Compound; Space group; Method; Calculated bandgap energy [eV]; expt.
lithium metavanadate; R3̄; HSE06; 4.08; LiVO3 (C2/c): band gap 3.1 eV (powder, 295 K, diffuse reflectance)
Sr2N; R-3m; optB86b-vdW; 0.00; -
yttrium nickelate; Pbcm; r2SCAN; 0.49; -
Ti3N5; P4/mmm; PBEsol; 0.00; -
NaAg₃PbNiO₆; P312; r²SCAN+U; 0.47; -
HgAl₂SiAs₄; I4̄2m; HSE06; 1.83; -
Sc₂SbTe; Pmma; r²SCAN+rVV10; 0.00; -
Li₂MgSn₂Te₄; R3̄m; HSE06; 1.04; -
aluminum antimonide; Pa3̄; HSE06; 0.50; AlSb (phase not stated): band gap 1.6 eV (indirect, conduction minimum near X)
MgGe₄Se₅; R3m; r²SCAN+rVV10; 0.47; -
zincblende beryllium telluride; -; an optimally tuned hybrid with spin-orbit coupling; 2.78; band gap 2.8 eV
MgZnGe₂As₄; C2; HSE06; 1.31; -
YAlS3; Ama2; evGW0; 4.35; -
MnPdPt₂O₆; P2/m; r²SCAN+U; 0.10; -
HgCd₃Se₈; R3̄; HSE06; 1.13; -
Mg₅Ge₂N₆; Pmma; HSE06; 2.71; -
ZrRuRhGa; F4̄3m; revTPSS; 0.00; -
YTaRu₄Ge₂; P4/mmm; HSE06; 0.28; -
Y₂HfO₂N₂; Pbam; r2SCAN; 1.25; -
BiInSe₂; P4/mmm; r²SCAN+rVV10; 0.00; -
delafossite copper gallium oxide; -; DD-r²SCANH with spin-orbit coupling; 2.86; band gap 2.55 eV (powder, optical absorption)
stannite-type copper zinc germanium sulfide; -; r2SCAN; 0.78; band gap 2.25 eV (stannite, 300 K, direct)
MgAl₃GeN₅; C222₁; DD-r²SCANH with spin-orbit coupling; 5.55; -
ThVN₃; R3c; HSE06; 2.01; -